Computed values

NaTlSe₂ [I4/mcm]
functional: PBEsol, at 300 K with vibrations
vibrationally corrected PBEsol equilibrium volume at 300 K: 26.11 A^3/atom

RbNaCdTe₂ [I4̄m2]
functional: PBEsol, at 300 K with vibrations
vibrationally corrected PBEsol equilibrium volume at 300 K: 34.70 A^3/atom

brannerite-type CdV2O6 [C2/m]
functional: PBEsol, at 300 K with vibrations
vibrationally corrected PBEsol equilibrium volume at 300 K: 11.94 A^3/atom
experiment: volume 12.01 Å³/atom (diffraction)

Lu₃TaO₄N₂ [P1]
functional: PBEsol, at 300 K with vibrations
vibrationally corrected PBEsol equilibrium volume at 300 K: 13.43 A^3/atom

alpha-LiBO₂
functional: PBEsol, at 300 K with vibrations
vibrationally corrected PBEsol equilibrium volume at 300 K: 9.61 A^3/atom
experiment: volume 9.26 Å³/atom (diffraction)

CsGaH₄ [Pnma]
functional: PBEsol, at 300 K with vibrations
vibrationally corrected PBEsol equilibrium volume at 300 K: 19.79 A^3/atom

CaRuGe [P4/nmm]
functional: PBEsol, at 300 K with vibrations
vibrationally corrected PBEsol equilibrium volume at 300 K: 20.38 A^3/atom

ScZr₃As₄ [P4/mmm]
functional: PBEsol, at 300 K with vibrations
vibrationally corrected PBEsol equilibrium volume at 300 K: 19.88 A^3/atom

Pr3Ta2N6 [I4/mmm]
functional: PBEsol, at 300 K with vibrations
vibrationally corrected PBEsol equilibrium volume at 300 K: 14.78 A^3/atom

Sc₅As₃P [P4/nmm]
functional: PBEsol, at 300 K with vibrations
vibrationally corrected PBEsol equilibrium volume at 300 K: 19.50 A^3/atom

Pt₃Ag₃In₈Al₄ [P4/mmm]
functional: PBEsol, at 300 K with vibrations
vibrationally corrected PBEsol equilibrium volume at 300 K: 21.13 A^3/atom

Th₂TiGeO₈ [I4̄m2]
functional: PBEsol, at 300 K with vibrations
vibrationally corrected PBEsol equilibrium volume at 300 K: 14.53 A^3/atom